formula, symmetry, system, method, atomic volume [Å³ per atom], measured
MnZn3, P63/mmc, -, PBEsol, 13, MnZn3 (Pm-3m): volume = 14.38 Å³/atom (diffraction)
L1₁-ordered CuPt, -, -, PET-OMat-S (machine-learned potential), 14, -
Ti2WMoAl12, I4/mmm, at 9 GPa, PET-MAD-S 1.6 (machine-learned potential), 14, -
Pb2ZrNbO6, "Fm-3m, #225", -, SevenNet-l3i5 (machine-learned potential), 14, -
TaVN2, "P-6, #174", -, PW91, 10, -
Mg2CdZn3Se6, "P3m1, #156", -, MACE-MPA-0 (machine-learned potential), 26, -
Mo3ReS4Se4, "P3m1, #156", -, PBE+D3(BJ), 18, -
Ba3WO6, Fm-3m, -, r2SCAN, 17, -